| Crystal | Space group | System | measured | Theory | Remark | Result |
|---|---|---|---|---|---|---|
| VW2Se6 | P-31m | - | - | PBEsol+DMFT | - | maximum PM-phase persistent d-shell moment 0.398 Bohr magnetons; instantaneous d-shell moment (maximum over sites) 1.935 Bohr magnetons; quasiparticle mass enhancement factor m*/mb 1.200 |
| Au3Ag4Pd2In3 | P3m1 | - | - | r2SCAN | - | E_form -0.1 eV atom⁻¹ |
| alpha-O | - | - | - | rVV10 | doubtful | hole eff. mass (directional harmonic avg.) 4.608 mₑ |
| TiPtSi2 | Pmmm | - | - | LDA | - | electronic density of states near the Fermi level (within about 0.2 eV) 0.556 states/eV per atom; average electron speed at the Fermi level 4.551 10⁵ m/s |
| IrCu5 | R32 | -2.25% equibiaxial strain in (10-10), other strain components zero | - | PET-MAD-S 1.6 (machine-learned potential) | - | strain-induced change in total energy 15.80 meV atom⁻¹; mean in-plane stress σ∥ (positive = tensile) -9.843 GPa |
| Au5Sn | R32 | biaxially strained by +1.5% in the (0001) plane | - | r2SCAN | - | mean in-plane stress σ∥ (positive = tensile) 1.925 GPa |
| YSc2Al2N5 | I4/mmm | - | - | PET-OMat-S (machine-learned potential) | - | lowest zone-center optical phonon frequency (negative if imaginary) -193.8 cm⁻¹ |
| C4O2Te4 | P21/c | - | - | rVV10 | - | hole eff. mass (directional harmonic avg.) 1.382 mₑ |
| Na2CuF4 | P21/c | biaxially strained by +2.4% in the (010) plane | unstrained Na2CuF4 (P21/c): volume 12.26 Å³/atom (diffraction) | r2SCAN | - | cell volume per atom 12 Å3/atom |
| Ru6Zn5P | Immm | - | - | PBEsol | - | bulk modulus 204 GPa |
| SrAu2Ga2 | P4/nmm | under an applied pressure of 4 GPa | - | HSE06 | - | cell volume per atom 21 Å3/atom |
| TeAsBr | C2/m | with the lattice vectors of TeAsI | - | HSE06+D3 | - | average nearest-neighbour interatomic distance 2.715 Å; mean Br-site bond distance (CN = 2) 2.871 Å |
| WMoTe4 | - | atomically thin sheet | - | r2SCAN | - | electronic density of states near the Fermi level (within about 0.2 eV) 0.121 states/eV per atom |
| Hf2ZrPbO8 | P-42m | - | - | r2SCAN | - | E_form -3.1 eV atom⁻¹ |
| Cu3AsSe4 | Pmn21 | - | - | r2SCAN | - | electronic density of states near the Fermi level (within about 0.4 eV) 0.341 states/eV per atom |
| MnFeCo2Ni | Fmm2 | biaxially strained by +2.4% in the (001) plane | - | PBEsol | - | electronic density of states near the Fermi level (within about 0.2 eV) 1.513 states/eV per atom; near-EF spin polarization -14.17 %; highest spin magnetic moment among all atomic sites 2.251 Bohr magnetons; strain-induced change in total energy 14.31 meV atom⁻¹; mean in-plane stress σ∥ (positive = tensile) 8.402 GPa |